Calculated properties

[r²SCAN-L] NiIn2AlO6 (space group R3): net magnetic moment = 0.10 μB/atom
[PBEsol] Fe-Cu compound FeCu₂ (space group Fmmm), at the lattice parameters of FeIr₂: net magnetic moment = 0.00 μB/atom
[PBEsol] Fe-Pt-Ni compound Fe₄Pt₄Ni (space group I4/mmm): net magnetic moment = 1.48 μB/atom
[PBEsol] VMnFeGa (space group F-43m), +1.2% uniaxial strain along [111]: net magnetic moment = 0.23 μB/atom; vs expt.: unstrained VMnFeGa (alloy, disordered L2_1-type Heusler, Fe/Mn mixed 50:50, Fm-3m): saturation moment per atom = 0.23 μB (5 K, isothermal magnetization)
[MGGAC] TaMoCo5Ni (space group P4/mmm): net magnetic moment = 0.25 μB/atom
[PBEsol] Fe-Pt-Co-Ni compound Fe₅PtCoNi₃ (space group P4mm), -1.6% biaxial strain parallel to (001): net magnetic moment = 1.66 μB/atom
[N12] Co-Ni-Mn compound CoNi₃Mn₂ (space group P3m1): net magnetic moment = 0.49 μB/atom
[optB88-vdW] Au-Ni compound Au₄Ni₃ (space group Cm): net magnetic moment = 0.11 μB/atom
[r²SCAN+D3(BJ)] K₂CuC₂O₆ (space group Fdd2): net magnetic moment = 0.09 μB/atom
[HSE06] CrRhPtPd (space group P4mm), -1.5% biaxial strain in the (100) plane: net magnetic moment = 0.00 μB/atom
[PBEsol+SOC] Co-Ir-Ni compound Co₂IrNi (space group P4/mmm): net magnetic moment = 1.00 μB/atom
[PBEsol] Fe-Pd-Pt compound Fe₅PdPt₆ (space group Immm): net magnetic moment = 1.42 μB/atom
[rMS-RPBEl] Co-Fe compound CoFe (space group C2/m), +3% biaxial strain parallel to (001): net magnetic moment = 2.07 μB/atom; vs expt.: unstrained CoFe (CuZn type, Pm-3m): saturation moment per atom = 2.35 μB (0 K, ordered state)
[vdW-DF-C09] Co-Ni-Al compound Co₂NiAl (space group Fm-3m): net magnetic moment = 0.55 μB/atom
[PBEsol] Mn-Co-Ni compound Mn₂Co₃Ni₅ (space group P4/mmm): net magnetic moment = 1.12 μB/atom
[TPSS] MnCo₂Si (manganese cobalt silicide) (space group Fm-3m), at the lattice parameters of MnRh₂Si: net magnetic moment = 1.25 μB/atom; vs expt.: unstrained MnCo2Si (L2_1 Heusler, Fm-3m): saturation moment per atom = 1.242 μB (5 K, SQUID magnetometry)